When RbGaBr6 [P1] is calculated with r²SCAN (remark: doubtful), the electron effective mass m* is 2.27 m₀.
We ran optB86b-vdW on the Ba-Ni compound BaNi [P63/mmc] and found that its mean density of states in a window of roughly ±0.2 eV centred on EF is 0.853 states/eV per atom.
When NaAgGa2Te4 (sodium silver gallium telluride) [I-4] (under biaxial strain of -2.25% in the (001) plane) is calculated with r²SCAN, the theoretical minimum direct energy gap is 1.252 eV.
When the Sr-Zn-Ga-Al compound Sr2ZnGa3Al4 [P-4m2] (constrained to the La2ZnGa3Al4 lattice) is calculated with r²SCAN, the ρ(300 K) is 25.1 μΩ·cm.
We ran SevenNet-0 (machine-learned potential) on Ba2Sc2Ag2S4TeSe [Amm2] (remark: doubtful: the cell and its end members may not have kept one structure) and found that its mixing enthalpy with respect to Cmcm BaScAgS2Se and Cmcm BaScAgS2Te is 3.940 meV per atom.
When the Zr-Co-Zn compound ZrCo2Zn [I4/mmm] (constrained to the VCo2Zn lattice) is calculated with r²SCAN (remark: without LO-TO splitting), the ω_max(Γ) is 305 1/cm.
When the Hf-Pt-Cu compound Hf3PtCu2 [P4/mmm] is calculated with TM (remark: doubtful: the cell isn't fully relaxed), the theoretical energy band gap is 0.00 eV.
We ran PBEsol on plumbous bromide [P42/mnm] (remark: without LO-TO splitting) and found that its ω_max(Γ) is 149 1/cm.
We ran PET-OMat-S (machine-learned potential) on the Sr-Pt-Sn compound Sr2Pt3Sn [R-3m] (remark: without LO-TO splitting) and found that its ω_max(Γ) is 187 1/cm.
We ran PBEsol on the Cu-Zn-Al compound Cu5ZnAl2 [Cmmm] and found that its formation energy per atom is -0.19 eV atom⁻¹.
When NaAlS2 (sodium aluminum sulfide) [P-4m2] is calculated with GAM, the lowest Γ-point phonon frequency excluding acoustic modes (imaginary reported as negative) is 118.4 1/cm, the one-third of the trace of the high-frequency dielectric tensor is 3.670, the long-wavelength refractive index n∞ averaged over polarisation directions is 1.916 and the linear birefringence (e-ray index minus o-ray index) is -0.138.
We ran r²SCAN on ZnCd5Te6 (zinc cadmium telluride) [P31m] and found that its maximum phonon frequency at Γ (simulation cell) is 165.9 1/cm and its mixing enthalpy with respect to P63mc ZnTe and P63mc CdTe is 3.384 meV per atom.
When bismuth copper oxytelluride [P4/nmm] is calculated with PBEsol (remark: without LO-TO splitting), the ω_max(Γ) is 380 1/cm.
We ran HSE06 on the Ca-Ni-Ag compound CaNiAg4 [P-6m2] and found that its mean density of states in a window of roughly ±0.2 eV centred on EF is 0.270 states/eV per atom.
We ran EAM (force field) on the Ti-Au-Ag compound Ti4AuAg [P4/mmm] (remark: doubtful: it relaxed to a cell whose proportions differ from the given one's by over 8%) and found that its single-crystal elastic constant C44 is 45.22 GPa, its Voigt-Reuss-Hill Poisson ratio ν_VRH is 0.375, its polycrystalline longitudinal sound velocity is 4.306 km/s, its polycrystalline transverse sound velocity is 1.927 km/s and its Debye characteristic temperature from elastic data is 247.2 K.
We ran r²SCAN on ordered AlP0.4As0.6 [I-4m2] (under biaxial strain of -1% in the (110) plane) and found that its lowest Γ-point phonon frequency excluding acoustic modes (imaginary reported as negative) is 81.81 1/cm, its one-third of the trace of the high-frequency dielectric tensor is 7.825 and its long-wavelength refractive index n∞ averaged over polarisation directions is 2.797.
We ran PBEsol on the Sc-Ni-Co-In compound ScNiCoIn [F-43m] and found that its mean density of states in a window of roughly ±0.2 eV centred on EF is 0.620 states/eV per atom, its Fermi velocity averaged over the Fermi surface is 3.679 10⁵ m/s, its spin polarization near EF is -3.64 %, its modulus of rigidity (Hill average) is 61.01 GPa, its Young's modulus (Voigt–Reuss–Hill average) is 159.0 GPa and its single-crystal elastic constant C11 is 183.2 GPa.
When lanthanum digermanide [I41/amd] (constrained to the LaSi2 lattice) is calculated with r²SCAN, the mean density of states in a window of roughly ±0.2 eV centred on EF is 0.416 states/eV per atom, the free-carrier plasma energy averaged over all directions is 4.795 eV, the unscreened plasma energy in the basal plane is 4.840 eV, the unscreened plasma frequency along c is 4.702 eV, the product of resistivity and electron mean free path, averaged over directions is 15.20 10⁻¹⁶ Ω m² and the ab-plane ρ × λ is 14.57 10⁻¹⁶ Ω m².
We ran SevenNet-0 (machine-learned potential) on Ca2HfZrGe2O10 [P-1] and found that its bulk elastic modulus is 94 GPa.
We ran r2SCAN+D3(BJ) on molybdenum diphosphide [C2/m] (under biaxial strain of -1.5% in the (001) plane) and found that its volume is 14.1 Å³ per atom.
When Cu3Au-type MnNi3 (+2% axial strain in the [001] direction) is calculated with LDA, the volume is 10.4 Å³ per atom. Experiment gives unstrained MnNi3 (Pm-3m) a volume of 11.60 Å³/atom (diffraction).
We ran LDA on the Hf-Au-Al compound HfAu4Al3 [P4/mmm] and found that its formation energy per atom is -0.45 eV atom⁻¹.
When CaAlSi (calcium aluminum silicide) [Imma] is calculated with HSE06, the theoretical energy band gap is 0.00 eV. As measured, CaAlSi (P-6m2) has a band gap of 0 eV (a metal, no gap).
We ran r²SCAN on Al3BP4 [P-4m2] and found that its lowest Γ-point phonon frequency excluding acoustic modes (imaginary reported as negative) is 121.1 1/cm, its lattice thermal conductivity at room temperature, averaged over x, y and z is 41.78 W/(m·K), its in-plane (⊥ c) lattice thermal conductivity at room temperature is 43.70 W/(m·K), its c-axis component of the lattice thermal conductivity tensor at room temperature is 37.93 W/(m·K) and its mean phonon thermal conductivity κph at room temperature, excluding phonon-isotope scattering is 42.01 W/(m·K).